Sr3Bi2Se6 [R-3m, #166], As incorporated on the Bi sublattice (AsBi), 1/6 substitution
functional: HSE06+D3(BJ)
calculated maximum bandgap in the neighbourhood of the Fermi energy: 1.107 eV
calculated ε(lowest unoccupied) − ε(highest occupied): 1.107 eV

Cu2ZnI4 [P-42m, #111]
functional: hybrid DFT (HSE06)
calculated maximum bandgap in the neighbourhood of the Fermi energy: 2.755 eV
calculated ε(lowest unoccupied) − ε(highest occupied): 2.755 eV
measured: Cu2ZnI4 (I-42m): band gap 3.1 eV (film, optical absorption)